Simulation summary

Crystal  Symmetry  Case  Method  Remark  Highest zone-center phonon [cm⁻¹]  measured
wurtzite CuCl  P63mc  +1% uniaxial strain along [1-100]  PBE+D3(BJ)  without LO-TO splitting  270  unstrained CuCl (F-43m): highest zone-centre phonon 166 cm⁻¹ (4.2 K, inelastic neutron scattering)
titanium nitride  -  uniaxial strain ε = -1% along [001]  r2SCAN+D3(BJ)-ATM  without LO-TO splitting  560  -